| formula | symmetry | system | theory | result | lab value |
|---|---|---|---|---|---|
| KNi4Sb2 | R-3m | compare: mixture | GGA-PBE | volume per atom (PBE) 19.65 Å3/atom; formation energy ΔE_f at the Perdew–Burke–Ernzerhof level -0.226 eV atom⁻¹ | - |
| Hf3Zr2BSb3 | P63/mcm | compare: elements | GGA-PBE | volume per atom (PBE) 19.87 Å3/atom; formation energy ΔE_f at the Perdew–Burke–Ernzerhof level -0.683 eV atom⁻¹ | - |
| Sc2Hf5O13 | P1 | compare: mixture | GGA-PBE | volume per atom (PBE) 11.55 Å3/atom; formation energy ΔE_f at the Perdew–Burke–Ernzerhof level -3.445 eV atom⁻¹ | - |
| Ti2WAl | Fm-3m | compare: structure | GGA-PBE | volume per atom (PBE) 16.08 Å3/atom; formation energy ΔE_f at the Perdew–Burke–Ernzerhof level -0.244 eV atom⁻¹ | - |
| Sc3B5C | P-62m | compare: elements | GGA-PBE | volume per atom (PBE) 9.66 Å3/atom; formation energy ΔE_f at the Perdew–Burke–Ernzerhof level -0.793 eV atom⁻¹ | - |
| Ca2Si | Fm-3m | compare: structure | GGA-PBE | volume per atom (PBE) 30.68 Å3/atom; formation energy ΔE_f at the Perdew–Burke–Ernzerhof level -0.452 eV atom⁻¹ | Ca2Si (Pnma): formation enthalpy -168 kJ/mol (powder, 298 K, Knudsen effusion mass spectrometry and microbalance) |
| LiLuO2 | I41/amd | compare: structure | GGA-PBE | volume per atom (PBE) 12.20 Å3/atom; formation energy ΔE_f at the Perdew–Burke–Ernzerhof level -2.910 eV atom⁻¹ | - |
| Y2Rh3Si | R-3m | compare: mixture | GGA-PBE | volume per atom (PBE) 17.50 Å3/atom; formation energy ΔE_f at the Perdew–Burke–Ernzerhof level -0.951 eV atom⁻¹ | - |
| YB4 | P4/mbm | compare: elements | GGA-PBE | volume per atom (PBE) 10.15 Å3/atom; formation energy ΔE_f at the Perdew–Burke–Ernzerhof level -0.601 eV atom⁻¹ | volume 10.16 Å³/atom (diffraction), formation enthalpy -261.7 kJ/mol (UB4 type, 298 K, reaction calorimetry with Pt) |
| B2 LaMg | Pm-3m | compare: elements | GGA-PBE | volume per atom (PBE) 31.22 Å3/atom; formation energy ΔE_f at the Perdew–Burke–Ernzerhof level -0.117 eV atom⁻¹ | volume 31.17 Å³/atom (diffraction), formation enthalpy -24.3 kJ/mol (298 K) |
| Mg | I4/mmm | compare: elements | GGA-PBE | volume per atom (PBE) 22.94 Å3/atom; formation energy ΔE_f at the Perdew–Burke–Ernzerhof level 0.028 eV atom⁻¹ | Mg (P63/mmc): volume 23.24 Å³/atom (diffraction) |
| CdZrF6 | Fm-3m | compare: mixture | GGA-PBE | volume per atom (PBE) 19.55 Å3/atom; formation energy ΔE_f at the Perdew–Burke–Ernzerhof level -3.177 eV atom⁻¹ | - |
| Ba2LuTaO6 | Fm-3m | compare: mixture | GGA-PBE | volume per atom (PBE) 15.06 Å3/atom; formation energy ΔE_f at the Perdew–Burke–Ernzerhof level -3.171 eV atom⁻¹ | - |
| Co3O4 | Cmmm | compare: structure | GGA-PBE | volume per atom (PBE) 9.51 Å3/atom; formation energy ΔE_f at the Perdew–Burke–Ernzerhof level -0.975 eV atom⁻¹; largest local magnetic moment in PBE 2.13 μ_B | Co3O4 (Fd-3m): volume 9.43 Å³/atom (301 K, diffraction), formation enthalpy -891 kJ/mol (298 K) |
| RbScSiO4 | I-4 | compare: mixture | GGA-PBE | volume per atom (PBE) 19.52 Å3/atom; formation energy ΔE_f at the Perdew–Burke–Ernzerhof level -2.880 eV atom⁻¹ | - |
| V4C2N | C2 | compare: mixture | GGA-PBE | volume per atom (PBE) 9.93 Å3/atom; formation energy ΔE_f at the Perdew–Burke–Ernzerhof level -0.713 eV atom⁻¹ | - |
| NbNi5Te2 | I4/mmm | compare: mixture | GGA-PBE | volume per atom (PBE) 17.09 Å3/atom; formation energy ΔE_f at the Perdew–Burke–Ernzerhof level -0.244 eV atom⁻¹ | - |
| IrTeBr | P63mc | compare: mixture | GGA-PBE | volume per atom (PBE) 29.85 Å3/atom; formation energy ΔE_f at the Perdew–Burke–Ernzerhof level -0.229 eV atom⁻¹ | - |
| VWC2 | P63/mmc | compare: mixture | GGA-PBE | volume per atom (PBE) 9.84 Å3/atom; formation energy ΔE_f at the Perdew–Burke–Ernzerhof level -0.297 eV atom⁻¹ | - |
| TlHgF3 | Pm-3m | compare: mixture | GGA-PBE | volume per atom (PBE) 19.58 Å3/atom; formation energy ΔE_f at the Perdew–Burke–Ernzerhof level -1.535 eV atom⁻¹ | - |
| double perovskite Na2LiAlH6 | - | compare: elements | GGA-PBE | volume per atom (PBE) 9.93 Å3/atom; formation energy ΔE_f at the Perdew–Burke–Ernzerhof level -0.219 eV atom⁻¹ | - |
| Ta2NiSi2 | Immm | compare: mixture | GGA-PBE | volume per atom (PBE) 14.22 Å3/atom; formation energy ΔE_f at the Perdew–Burke–Ernzerhof level -0.658 eV atom⁻¹ | - |
| La2MgSb4 | P-4m2 | compare: elements | GGA-PBE | volume per atom (PBE) 31.05 Å3/atom; formation energy ΔE_f at the Perdew–Burke–Ernzerhof level -0.829 eV atom⁻¹ | - |
| K4Ta3NbO12 | R-3m | compare: mixture | GGA-PBE | volume per atom (PBE) 15.18 Å3/atom; formation energy ΔE_f at the Perdew–Burke–Ernzerhof level -2.595 eV atom⁻¹ | - |
| tetragonal LaVO4 | I41/amd | compare: elements | GGA-PBE | volume per atom (PBE) 15.48 Å3/atom; formation energy ΔE_f at the Perdew–Burke–Ernzerhof level -3.056 eV atom⁻¹ | LaVO4 (P21/c): volume 13.91 Å³/atom (diffraction) |
| Ni6Be3Si2 | R-3m | compare: mixture | GGA-PBE | volume per atom (PBE) 9.95 Å3/atom; formation energy ΔE_f at the Perdew–Burke–Ernzerhof level -0.480 eV atom⁻¹ | - |
| Na3BiCdO5 | P-1 | compare: mixture | GGA-PBE | volume per atom (PBE) 13.59 Å3/atom; formation energy ΔE_f at the Perdew–Burke–Ernzerhof level -1.316 eV atom⁻¹ | - |
| Zn(OH)2·2H2O | C2 | compare: mixture | GGA-PBE | volume per atom (PBE) 8.56 Å3/atom; formation energy ΔE_f at the Perdew–Burke–Ernzerhof level -1.070 eV atom⁻¹ | - |
| MgGaBO4 | I-4 | compare: elements | GGA-PBE | volume per atom (PBE) 10.89 Å3/atom; formation energy ΔE_f at the Perdew–Burke–Ernzerhof level -2.315 eV atom⁻¹ | - |
| TaON | P21/m | compare: structure | GGA-PBE | volume per atom (PBE) 11.00 Å3/atom; formation energy ΔE_f at the Perdew–Burke–Ernzerhof level -1.839 eV atom⁻¹ | TaON (P21/c): volume 10.76 Å³/atom (diffraction) |
| α-NaFeO2-type SrHfN2 | - | compare: structure | GGA-PBE | volume per atom (PBE) 14.46 Å3/atom; formation energy ΔE_f at the Perdew–Burke–Ernzerhof level -1.336 eV atom⁻¹ | - |
| SrTa2O6 | P4/mmm | compare: structure | GGA-PBE | volume per atom (PBE) 14.00 Å3/atom; formation energy ΔE_f at the Perdew–Burke–Ernzerhof level -2.999 eV atom⁻¹ | SrTa2O6 (Pnma): volume 13.12 Å³/atom (diffraction) |